ScLuO3 (P3m1) by DFT-PBE => volume 12.2 Å³ per atom
Zn3S2Se (P3m1) by DFT (LDA) => conduction-band effective mass 0.12 m_0
Ni$_{3}$Hf$_{2}$Si (P6$_{3}$/mmc) by DFT-PBE => ΔE$_{f}$ -0.66 eV atom⁻¹
alpha-Ti (P63/mmc) by DFT-PBEsol => volume 16.7 Å³ per atom [lab value: volume = 17.64 Å³/atom (diffraction)]
ordered Ga$_{0.6}$Al$_{0.4}$Sb$_{0.8}$As$_{0.2}$ (R3m) by PET-OMAD-S (machine-learned potential) => C44 24.92 GPa
ZnSnO3 (R32) by vdW-DF-cx (remark: doubtful: it includes the strain energy of another functional's geometry) => ΔE$_{f}$ -1.64 eV atom⁻¹
FeTl$_{6}$O$_{4}$ (P6$_{3}$mc) by PBE+U => volume 27.3 Å³ per atom
ScNbO4 (P-4m2) by DFT-r2SCAN => calculated minimum direct energy gap 2.572 eV [lab value: ScNbO4 (monoclinic wolframite-type, P2/c): band gap = 4.8 eV (powder, UV-vis diffuse reflectance)]
CoMnSeTe, 2D sheet by revPBE (remark: doubtful) => magnetic moment 0.44 μB/atom
AlB$_{5}$N$_{6}$ (Amm2), under an applied pressure of 4 GPa by rev-vdW-DF2 => unit-cell parameter a 5.945 Å, length of lattice vector b 2.584 Å, c lattice constant 13.73 Å, volumetric mass density 2.599 g/cm^3, mean nearest-neighbor separation 1.472 Å, minimum distance from B to its nearest neighbors 1.373 Å
Hf3Nb2Se10 (I4/mmm) by DFT-PBEsol => volume 21.8 Å³ per atom
TaLiO$_{3}$ (R$\bar{3}$c), ε$_{biax}$ = +4.5% in the (0001) plane by HSE06@PBE => calculated minimum direct energy gap 4.840 eV [lab value: unstrained TaLiO3 (R3c): smallest direct gap = 4.9 eV (298 K)]
Ge$_{2}$SbGaTe$_{5}$ (P3m1) by DFT (LDA) (remark: doubtful: it includes the strain energy of another functional's geometry) => ΔE$_{f}$ -0.06 eV atom⁻¹
Zn$_{3}$P$_{2}$ (Pn$\bar{3}$m) by SevenNet-0 (machine-learned potential) => volume 18.7 Å³ per atom [lab value: Zn3P2 (P42/nmc): volume = 18.59 Å³/atom (diffraction)]
TaSiC2 (P3m1) by DFT-PBE => volume 12.5 Å³ per atom
Ni$_{3}$Pd$_{2}$Co$_{3}$ (Pm), ε$_{biax}$ = +1% in the (001) plane by DFT-PBE => longest Ni–X distance (X = first-shell neighbor) 2.720 Å, strain perpendicular to the (001) plane -0.753 %